Crystal & Space group & Case & Theory & Theoretical energy gap [eV] & measured \\
\hline
SrC2N2Se2 & C2/c, no. 15 & - & HSE06@PBE & 4.34 & - \\
AlTaO4 & P-4m2, no. 115 & - & r2SCAN & 3.40 & - \\
TiSi2O6 & C222 & on the lattice of GeSi2O6 & HSEsol & 6.31 & - \\
WMoS2Se2 & P3m1, no. 156 & ε_[11-20] = +2%, uniaxial & GFN1-xTB (tight binding) & 0.00 & WMoS2Se2 (alloy, P63/mmc): optical gap = 1.74 eV (nanostructure, UV-Vis absorbance) \\
GaBP2 & P-6m2, no. 187 & - & rVV10 & 0.55 & - \\
GeSiS4 & I-4, no. 82 & +3.6% [110] uniaxial strain, lateral dimensions fixed & HSE06 & 3.58 & - \\
Mg2TiSiO6 & R3, no. 146 & - & RPBE & 3.30 & - \\
SiO2 & I-4 & - & PBE+D3 & 5.66 & SiO2 (amorphous, fused silica): band gap = 9.0 eV (298 K) \\